First-principles data

crystal	symmetry	system	functional	remark	result	measured
VIn2Te4	P-3m1	-	r²SCAN+rVV10, harmonic	-	r2SCAN frequency of the lowest optical mode at Γ (negative values denote imaginary frequencies) 25 cm-1; highest q = 0 phonon frequency from the analytic part of the r2SCAN dynamical matrix 217 cm-1; minimum r2SCAN phonon frequency at cell-doubling zone-boundary points (negative if imaginary) 12 cm-1; largest imaginary phonon frequency (r2SCAN, given as negative, 0 if none) 0 cm-1; highest frequency in the r²SCAN phonon dispersion 217 cm-1; mode-averaged phonon frequency ω_avg from the r2SCAN meta-GGA 119 cm-1	-
Co6Fe	C2/m	neutral V_Co, Co-rich limit	r2SCAN	-	formation energy E_f 1.72 eV	-
Ru6Nb7B8	P6/m	-	r2SCAN	-	modulus of elasticity in shear 170 GPa; Young modulus 427 GPa	-
Al16Pd7Ti6	Fm-3m	-	r2SCAN	-	K_0 136 GPa	-
SrIr2Zn9	I41/amd	-	r2SCAN	-	ρ_calc 9.10 g/cm^3; decomposition energy (negative if stable) -5 meV per atom; E_coh 2.73 eV atom⁻¹; density of states at the Fermi level 0.37 per eV per atom	-
Al2Mn3B2	Cmmm	(101) slab	r2SCAN	-	E_vac − E_F 4.65 eV	-
Pd3K2P2	P21/c	-	r2SCAN	-	K_0 56 GPa	-
Zn8RuGe7As12P4	P1	-	r2SCAN	-	K_0 75 GPa	-
PrSr7Ba24O32	R3m	-	r²SCAN0	-	ρ_calc 5.90 g/cm^3	-
Zr2HfSi2	P4/mbm	-	r2SCAN	-	magnetic moment 0.00 μB per atom	-
wurtzite-derived magnesium germanium nitride	-	-	HSE06	-	computed lowest direct bandgap 4.14 eV; computed SOC-corrected band gap 4.14 eV	MgGeN2 (Pna21): band gap = 4.28 eV (film, optical transmittance)
Al10Sr5Si14O48	P1	(011) slab	r2SCAN	may be polar	γ_surf 1.48 J m-2	-
AsN9	P21/c	-	r²SCAN+rVV10	-	lattice energy 105.4 kJ/mol	-
MgC2	P42/mnm	face: (0 0 1)	r²SCAN, with faces that a learned potential relaxed and DFT didn't	-	E_f (5 nm NP, from slabs relaxed by MLIP, not DFT) 0.390 eV atom⁻¹	-
Zn2CdMgTe4	I-42m	-	HSE06	-	computed E_gap 2.16 eV	-
ZrNbGa	P63/mmc	-	r²SCAN+rVV10	-	E_form -0.46 eV atom⁻¹	-